Simulation summary

HSE06@PBE gives a 2D sheet of hexagonal indium(II) sulfide (InS) (P63/mmc, No. 194) (2-layer slab) a conduction band minimum below the vacuum level of 4.5 eV. r2SCAN predicts that Si_C (next to 3 Hf and 3 W) in trigonal Hf3WAl2C2 (P3m1, No. 156) (dopant: Si, 12.5%) has a lattice parameter along the a axis of 3.242 Å, a lattice parameter c of 14.10 Å, an avg. dopant–NN distance (6 neighbors) of 2.424 Å and a volume change per atom of 3.559 %. PBEsol gives the (11-20) surface plane of trigonal ordered Cd0.5Zn0.5Se (P3m1, No. 156) (8.3 Å thin film) an average nearest-neighbor distance ⟨d_NN⟩ of 2.453 Å, a geometric slab thickness excluding atomic radii of 6.906 Å and a closest atom–atom distance of 2.374 Å. WC predicts that neutral Va_O in cubic Ba2NaOsO6 (Fm-3m, No. 225) (supercell size: 30 atoms, reference: pure elements) (remark: doubtful: it includes the strain energy of another functional's geometry) has an E_f of 3.3 eV. rev-vdW-DF2 predicts that a sheet of GeBi2Se2Te2 (R3m) (1 layer) (remark: doubtful: the gap is so narrow that the bands may be crossed or inverted) has a calculated band gap of 0.1 eV. PBEsol gives the (11-20) surface plane of trigonal TlAlPAs (P3m1, No. 156) (10.3 Å thin film) an average nearest-neighbor distance ⟨d_NN⟩ of 2.451 Å, a geometric slab thickness excluding atomic radii of 9.122 Å and a closest atom–atom distance of 2.333 Å. PBE gives the (1 1 0) surface plane of CsCl-type PdAl (8.7 Å thin film) a DOS within ~0.2 eV of E_F of 0.405 states/eV per atom. PBE0@PBE predicts that the (11-20) surface of GaAl3O6 (R-3) (7.3 Å film) has a calculated band gap of 5.6 eV. Experiment gives GaAl3O6 (alloy, R-3c) a band gap of 7.88 eV (film, XPS energy-loss onset).